crystal & symmetry & system & theory & remark & computed smallest direct gap [eV] & lab value \\
\hline
ordered W$_{0.5}$Mo$_{0.5}$Se$_{2}$ & P$\bar{6}$m2, hexagonal & - & GW (G0W0 from PBE) & - & 1.765 & W0.5Mo0.5Se2 (alloy, P63/mmc): smallest direct gap = 1.6 eV (80 K, reflectance) \\
Hg$_{6}$Si$_{2}$O$_{7}$ & C2/m, monoclinic & - & HSE06@PBE & - & 2.553 & - \\
ordered GaTe$_{0.5}$Se$_{0.5}$ & P6$_{3}$mc, hexagonal & - & GW (G0W0 from PBE) & doubtful: the step to a band edge, which was taken from another method's bands, may not hold here & 0.874 & GaTe0.5Se0.5 (alloy, monoclinic, C2/m): band gap = 1.8 eV (nanostructure, photoluminescence) \\
AgAsO2 & C2 & +0.5% uniaxial strain along [001] & HSE06@PBE & - & 3.871 & - \\
ZrHf$_{2}$GeO$_{8}$ & Cm, monoclinic & on the lattice of Hf2TiGeO8 & PBE0 & - & 6.784 & - \\
Sn3N4 & P31c & - & PBEsol & - & 0.314 & Sn3N4 (γ, spinel, Fd-3m): band gap = 1.55 eV \\
2H-WTe2 & P63/mmc & - & HSE06 & - & 1.466 & - \\
ZrCu$_{2}$CaS$_{4}$ & Pc, monoclinic & - & PBEsol & - & 1.013 & - \\
In2GaAlO6 & P-6m2 & +3% biaxial strain in the (11-20) plane & HSE06@PBE & - & 3.120 & - \\
PbZr3O4Cl6 & Fm-3m & at 12 GPa & HSE06@PBE & - & 3.149 & - \\
Cu$_{2}$O & Pn$\bar{3}$m, cubic & +3% uniaxial strain along [111], other dimensions held & PBEsol & - & 0.456 & unstrained Cu2O (Pn-3m): band gap = 2.0 eV (0 K) \\
SnZnO$_{3}$ & R32, rhombohedral & - & vdW-DF-cx & - & 1.313 & SnZnO3 (R-3): band gap = 3.7 eV (powder, optical absorption) \\
ilmenite NbNaO$_{3}$ & - & - & HSE06@PBE & - & 6.104 & NbNaO3 (Pbcm): smallest direct gap = 4.45 eV (295 K, spectroscopic ellipsometry) \\
HfZrSSe3 & P3m1 & -0.75% biaxial strain in the (0001) plane & PBE+D3(BJ) & doubtful: the gap is so narrow that the bands may be crossed or inverted & 0.890 & - \\
Al$_{3}$BN$_{4}$ & Pm, monoclinic & - & HSE06@PBE & - & 5.525 & - \\
Ga3Al3P5As & P3m1 & -0.5% biaxial strain in the (0001) plane & rSCAN & - & 1.893 & - \\
ordered W$_{0.25}$Mo$_{0.75}$S$_{2}$ & Cm, monoclinic & +1% uniaxial strain along [010] & HSE06@PBE & - & 1.879 & - \\
AlAgSeS & I2$_{1}$2$_{1}$2$_{1}$, orthorhombic & -3% biaxial strain in the (001) plane & PBE & - & 1.559 & - \\
PtHfS$_{4}$ & C2/m, monoclinic & - & HSE06@PBE & - & 1.682 & - \\
AuCo4InS8 & F-43m & at 4 GPa & HSE06 & - & 1.704 & - \\
InNbO4 & P-4m2 & - & revPBE & - & 2.384 & - \\
CuPt-type In$_{0.5}$Al$_{0.5}$P & - & +2.25% uniaxial strain along [11-20], other dimensions held & HSE06@PBE & - & 1.972 & In0.5Al0.5P (alloy, F-43m): smallest direct gap = 2.69 eV (film, 5 K) \\
SnCsIBr$_{2}$ perovskite & P4/mmm, tetragonal & +1% uniaxial strain along [110] & B3LYP & - & 1.534 & unstrained SnCsIBr2 (alloy, Pm-3m): band gap = 1.65 eV (optical absorption onset) \\
6H-SiC & - & +5.4% shear strain between [11-20] and [0001] & GFN1-xTB (tight binding) & - & 2.889 & unstrained SiC (cubic, F-43m): smallest direct gap = 6.0 eV (300 K) \\
Sn2SSe & - & sheet, +0.8% uniaxial strain in its plane, at right angles to a shortest lattice vector & PBE & - & 1.202 & - \\
KBe2BO3F2 & R32 & -1.6% uniaxial strain along [11-20] & HSE06@PBE & - & 7.962 & unstrained KBe2BO3F2 (R32): optical gap = 8.43 eV (UV absorption edge) \\
AgNO3 & R3c & +1% uniaxial strain along [0001] & LDA & - & 1.587 & - \\
BiScSr$_{2}$O$_{6}$ & P4/mmm, tetragonal & - & HSE06 & doubtful: the step to a band edge, which was taken from another method's bands, may not hold here & 1.058 & - \\
HfZr3O8 & Pmm2 & - & PBE & - & 4.347 & - \\
ordered ZnGa$_{0.5}$Al$_{1.5}$O$_{4}$ & Cm, monoclinic & - & HSE06@PBE & - & 4.044 & - \\
ordered W$_{0.5}$Mo$_{0.5}$S$_{2}$ & P$\bar{3}$m1, trigonal & - & LDA & - & 1.486 & W0.5Mo0.5S2 (alloy, P63/mmc): smallest direct gap = 1.86 eV (300 K, A exciton transition energy, exciton binding not added) \\
Bi$_{3}$SbS$_{6}$ & - & two-dimensional (2D) nanosheet & HSE06 & - & 1.726 & - \\